DFT results

At the DSH level, orthorhombic Ba2ZnO3 in Immm shows a theoretical energy gap of 3.23 eV.

At the AM05 level, orthorhombic InSnBi in Pnma shows a theoretical energy gap of 0.00 eV.

At the AM05 level, orthorhombic NaAuO2 in Cmcm ([010] axis strained uniaxially by +3%) shows a theoretical energy gap of 1.01 eV.

At the r²SCAN+rVV10 level, trigonal ZrTiSe2Te2 in P3m1 (pressurized to 1.5 GPa) shows a theoretical energy gap of 0.00 eV.

At the r²SCAN+rVV10 level, W2TiS5Te in Cm shows a theoretical energy gap of 0.35 eV.

According to hybrid DFT (HSE06), tetragonal Au2SnSb in P4/mmm has a theoretical energy gap of 0.00 eV.

According to TPSSh, CdMg4S3Te2 in Imm2 has a theoretical energy gap of 2.16 eV.

According to hybrid DFT (HSE06), orthorhombic LaTaN2O in Fmmm has a theoretical energy gap of 1.64 eV. When LaTaN2O (alloy, C2/m) is measured, the band gap is 1.9 eV (optical measurement).

According to DD-r²SCANH, C3H6N10O3 in P1 (at 6 GPa) has a theoretical energy gap of 2.89 eV.

At the DFT (r2SCAN) level, hexagonal BaLiBi in P6_3/mmc shows a theoretical energy gap of 0.95 eV.

At the HSE12s level, PuIr3B2 in P6/mmm (+1.6% biaxial strain in the (0001) plane) shows a theoretical energy gap of 0.00 eV.

At the r²SCAN+D3(BJ) level, monoclinic C7H4BrNO in P2_1 (pressurized to 1 GPa) shows a theoretical energy gap of 2.74 eV.

At the r²SCAN+rVV10 level, trigonal ZrHfSnTe6 in P3m1 shows a theoretical energy gap of 0.00 eV.

According to r²SCAN+D3(BJ), monoclinic CCl3F3Ge in C2/m ([100] axis strained uniaxially by +1%) has a theoretical energy gap of 5.24 eV.

According to DD-r²SCANH, SiCl4 in I-43m (at 1.5 GPa) has a theoretical energy gap of 9.47 eV.

According to optB86b-vdW, trigonal Ti2Ni4ZnAl in P-3m1 ([1-100] axis strained uniaxially by -1.2%) has a theoretical energy gap of 0.00 eV.

At the DFT (r2SCAN) level, ZrW3 in Immm shows a theoretical energy gap of 0.00 eV.

According to hybrid DFT (HSE06), MgMn2SSe2 in Imm2 (on the lattice of MgZn2SSe2) has a theoretical energy gap of 1.93 eV.

At the OFR2 level, cubic Fe7Al in Fm-3m shows a theoretical energy gap of 0.00 eV.

At the TM level, CuAlTe2 in I-42d (-1.5% biaxial strain in the (001) plane) shows a theoretical energy gap of 1.52 eV. Measurements on unstrained CuAlTe2 (I-42d) find a band gap of 2.06 eV.

According to DFT (PBEsol), SiTe2 in Pa-3 (-1.6% uniaxial strain along [111]) has a theoretical energy gap of 0.00 eV.

At the CAM-B3LYP+SOC level, SrPbCr2O8 in I-4m2 (on the lattice of SrCaCr2O8) shows a theoretical energy gap of 6.44 eV.

At the HSEsol level, orthorhombic Ir5Ni in Cmmm (in the unit cell of Co5Ni) shows a theoretical energy gap of 0.00 eV.

At the hybrid DFT (HSE06) level, monoclinic Ga4Al3InAs6Sb2 in Cm shows a theoretical energy gap of 0.96 eV.

At the hybrid DFT (HSE06) level, stannite Cu2CdSiTe4 (under biaxial strain of -1.5% in the (100) plane) shows a theoretical energy gap of 1.27 eV.

At the GFN1-xTB (tight binding) level, 1T-WS2 shows a theoretical energy gap of 0.00 eV. When WS2 (2H) is measured, the band gap is 1.4 eV (indirect, bulk).

According to DD-r²SCANH, tetragonal Ag2MgCl2I2 in I4/mmm (pressurized to 1.5 GPa) has a theoretical energy gap of 3.34 eV.

At the r²SCAN+D3(BJ) level, orthorhombic LuSeCl in Pmmn shows a theoretical energy gap of 2.58 eV.

According to hybrid DFT (HSE06), monoclinic Zr2Pt2Te3Se5 in Pm (+1.6% strain along [010], no Poisson relaxation) has a theoretical energy gap of 0.00 eV.

At the MS-PBEl level, triclinic CaAg2GeSSe3 in P1 (remark: doubtful: so small a gap may close between the k-points) shows a theoretical energy gap of 0.07 eV.

According to HSE06+D3, monoclinic TiS2Br2 in C2/m (in the unit cell of ZrS2Br2) has a theoretical energy gap of 1.97 eV.

At the HSE03 level, monoclinic LuSe2 in C2/m shows a theoretical energy gap of 1.45 eV.